Simulation summary

At the DFT (r2SCAN) level, PbSi$_{5}$C$_{6}$ (space group P$\bar{4}$m2, tetragonal) shows a calculated lowest direct band-gap energy E$_{dir}$ of 1.210 eV.
According to DFT (PBEsol), La$_{2}$Mn$_{2}$O$_{3}$Te$_{2}$ (space group I4/mmm, tetragonal) (-2.4% (100) biaxial strain, out-of-plane dimension fixed) (remark: without LO-TO splitting) has an ω$_{max}$(Γ) of 437 cm^-1.
According to DFT (PBEsol), BaSrAg2P2 (space group P-3m1) (-3.6% biaxial strain in the (0001) plane) has a cell volume per atom of 22.9 Å³ per atom.
According to r2SCAN+rVV10, ZrPd$_{2}$Mg (space group P6$_{3}$/mmc, hexagonal) has a cell volume per atom of 17.7 Å³ per atom.
According to DFT (PBEsol), TaMoSi (space group Fmmm, orthorhombic) has a ΔE$_{f}$ of -0.46 eV per atom.
At the DFT (r2SCAN) level, Sr2HfS4 (space group I4/mmm) shows a ΔE$_{f}$ of -2.12 eV per atom.
According to EV93, SrNbNO$_{2}$ (space group I4cm, tetragonal) (uniaxial strain ε = -0.5% along [110]) has a calculated lowest direct band-gap energy E$_{dir}$ of 1.785 eV. When unstrained SrNbNO2 (alloy, I4/mcm) is measured, the band gap is 1.9 eV (optical absorption edge).
At the DFT (PBEsol) level, RbNaAu4P2 (space group I-4) shows a cell volume per atom of 29.3 Å³ per atom.